First-principles data

## Rb2CrW2O8 [C2/m]
r2SCAN results
crystal density: 5.52 g/cc
energy relative to the most stable decomposition products: 92 meV/atom
E_coh: 5.63 eV atom⁻¹

## KSc(C2O4)2·2H2O [P6_222]
HSE06 results
theoretical minimum direct band gap: 5.20 eV

## Na3Ge2Br7 [C2/m]
r2SCAN+rVV10 results
magnetic moment: 0.0 Bohr magnetons per atom

## NbMoO4 [I4_1md]
r2SCAN results
max. atomic moment: 1.44 Bohr magnetons
saturation magnetisation μ_0M_s: 0.00 T
lowest energy among non-FM spin configurations, referenced to FM: -38 meV per magnetic atom

## SrSnN2 [R-3m]
PBE results
crystal density: 6.56 g/cc
energy relative to the most stable decomposition products: 148 meV/atom
E_coh: 4.06 eV atom⁻¹

## SiSBr2 [P21/c]
r2SCAN+D4 results
crystal density: 3.01 g/cc
energy relative to the most stable decomposition products: 7 meV/atom
expt.: SiSBr2 (phase not stated): density 2.945 g/cm³ (orthorhombic, X-ray density)

## AlTaO4 [P2/c]
PBE results
crystal density: 6.43 g/cc
energy relative to the most stable decomposition products: 36 meV/atom
E_coh: 6.90 eV atom⁻¹
expt.: AlTaO4 (alumotantite, Pbcn): density 7.47 g/cm³

## (SBrF2)(BF4) [Cm]
r2SCAN+D4 results
E_f: -2.1 eV atom⁻¹

## Tl2HgGeS4 [I-42m]
a fit to the RPA's screening (on r2SCAN's bands) results
range-separation parameter of the model dielectric function: 1.23 Å⁻¹

## PbYCl5 [P6_3/mmc]
r2SCAN+rVV10 results
crystal density: 4.36 g/cc
energy relative to the most stable decomposition products: 125 meV/atom
E_coh: 4.04 eV atom⁻¹

## Na6AuTe2F [Fm-3m]
PBE results
magnetic moment: 0.0 Bohr magnetons per atom

## Cs2HfCl6 [Fm-3m]
r2SCAN+U results
cell volume per atom: 32 Å3/atom

## GaCrS2 [R3m]
r2SCAN+rVV10 results
cell volume per atom: 18 Å3/atom

## KUO2(AsO4) [Cmme]
PBE results
crystal density: 4.06 g/cc
energy relative to the most stable decomposition products: -22 meV/atom
E_coh: 5.47 eV atom⁻¹

## Ti2TaMo [F-43m]
r2SCAN+rVV10 results
magnetic moment: 0.5 Bohr magnetons per atom

## Ca2CO4 [Pnma]
HSE06 results
theoretical bandgap energy: 7.1 eV

## CsCrNbCl6 [Cc]
r2SCAN+U+rVV10 results
cell volume per atom: 31 Å3/atom

## Zr2Nb3Si4 [P21/c]
PBEsol results
cell volume per atom: 16 Å3/atom

## VMoRe2 [Fm-3m], nonmagnetic calculation
r2SCAN results
bulk modulus B_0: 315 GPa

## Li5BO4 [Pmmn]
r2SCAN+rVV10 results
magnetic moment: 0.0 Bohr magnetons per atom

## LaOBr [P4/nmm]
r2SCAN+rVV10 results
cell volume per atom: 21 Å3/atom
expt.: volume 21.31 Å³/atom (diffraction)

## Na4CoO4 [P-1]
PBE results
theoretical minimum direct band gap: 0.73 eV

## sulvanite Cu3NbSe4 [P-43m]
r2SCANh results
cell volume per atom: 23 Å3/atom

## Tl2PdBr6 [Fm-3m]
HSE06 results
theoretical bandgap energy: 1.2 eV

## TaBeB4 [Cmmm]
r2SCAN results
cell volume per atom: 8 Å3/atom

## TaNb5Si4 [P4/m]
r2SCAN results
cell volume per atom: 16 Å3/atom

## CoAuO2 [P63/mmc]
r2SCAN+U results
E_f: -0.9 eV atom⁻¹

## CaCdSi2O6 [C2/c]
r2SCAN results
bulk modulus B_0: 102 GPa

## Ac2NiPdO6 [R-3]
r2SCAN+U results
crystal density: 9.29 g/cc
energy relative to the most stable decomposition products: -51 meV/atom

## Gd3CHSe2 [R3m]
PBE results
crystal density: 7.83 g/cc
energy relative to the most stable decomposition products: 19 meV/atom
E_coh: 5.02 eV atom⁻¹

## LaIrBeH [P4/nmm]
r2SCAN results
crystal density: 9.07 g/cc
E_coh: 4.87 eV atom⁻¹
Fermi-level density of states: 0.30 per eV per atom

## Te [R-3m]
PBE results
E_f: 0.0 eV atom⁻¹
expt.: Te (amorphous): formation enthalpy 2.7 kcal/mol (298 K, relative to crystalline Te)